When C49 titanium disilicide(001) [Cmcm] (8.9 Å thick film) is calculated with DFT (PBEsol), the workfunction is 4.54 eV. When TiSi2 (Fddd) is measured, the work function is 3.95 eV.
When RuGe(110) [Pm3̄m] (4.2 Å thick film) is calculated with r2SCAN meta-GGA (remark: doubtful), the workfunction is 4.69 eV.
When hexagonal nickel(II) selenide(101̄0) (12.7 Å thick film) is calculated with r2SCAN meta-GGA, the workfunction is 5.21 eV.
We ran r2SCAN meta-GGA on LaScTe(100) [P4/nmm] (6.7 Å thick film) and found that its workfunction is 3.07 eV.
We ran revPBE+D3(BJ) on ordered Ba₀.₅Sr₀.₅(010) [Cmmm] (10.1 Å thick film) and found that its workfunction is 2.45 eV.
When IrPd₃(010) [P2₁/m] (3.9 Å thick film) is calculated with DFT-LDA, the workfunction is 5.42 eV.
We ran rev-vdW-DF2 on a sheet of 3R graphite (carbon) (number of layers: 2) and found that its workfunction is 4.44 eV. In experiments on C (graphene, P63/mmc), the work function is 4.34 eV (monolayer, film).
We ran DFT (PBEsol) on MnCoPdNi(110) [Pmm2] (8.5 Å thick film) and found that its workfunction is 4.86 eV.
When FeB-type hafnium monosilicide(100) [Pnma] (10.2 Å thick film) is calculated with DFT (PBE), the workfunction is 2.76 eV.
When delta′-dititanium nitride(001) (8.9 Å thick film) is calculated with DFT (PBE), the workfunction is 3.55 eV.
We ran DFT (PBE) on yttrium hypocarbide electride(112̄0) [R3̄m] (9.0 Å thick film) and found that its workfunction is 2.75 eV. As measured, Y2C (R-3m) has a work function of 2.9 eV (polycrystal, photoelectron spectroscopy).
When SrZn₂N₂(110) [P2/m] (10.2 Å thick film) is calculated with DFT (PBEsol), the workfunction is 3.25 eV.